DFT results

| compound | space group | system | experimental value | theory | average volume per atom [Å³/atom] |
|---|---|---|---|---|---|
| orthorhombic Sc2IrNi | Cmmm | - | - | PET-OMat-S (machine-learned potential) | 16.4 |
| cubic Cs2NaRhF6 | Fm-3m | - | - | DFT-r2SCAN | 16.6 |
| rhombohedral Ba2LaTaS6 | R-3 | - | - | DFT-r2SCAN | 27.2 |
| orthorhombic ordered Sr2Sb0.75As0.25 | Amm2 | - | - | MACE-MPA-0 (machine-learned potential) | 36.8 |
| trigonal ordered Ga2.5In1.5N3As | P3m1 | - | - | HSEsol | 15.0 |
| stannite Cu2HgGeS4 | I-42m | -0.5% biaxial strain in the (110) plane | unstrained Cu2HgGeS4 (I-42m): volume 19.84 Å³/atom (diffraction) | GAM | 21.3 |
| orthorhombic HgCd2Te3 | Pmn2_1 | - | - | DFT-r2SCAN | 35.3 |
| tetragonal MgBeGe2P4 | I-4 | biaxially strained by -3.6% in the (001) plane | - | CHGNet 0.3.0+D3(BJ) (machine-learned potential) | 19.0 |
| orthorhombic ordered BeHgS0.5Te1.5 | Pmm2 | - | - | vdW-DF2 | 29.0 |
| VCu7 | Fm-3m | - | - | DFT-r2SCAN | 12.0 |
| rhombohedral ordered Hg0.4Cd0.6S0.4Te0.6 | R3m | - | - | DFT-r2SCAN | 31.3 |
| ScPt2Zn3 | P6/mmm | +1% biaxial strain in the (0001) plane | - | PET-MAD-S 1.6 (machine-learned potential) | 16.4 |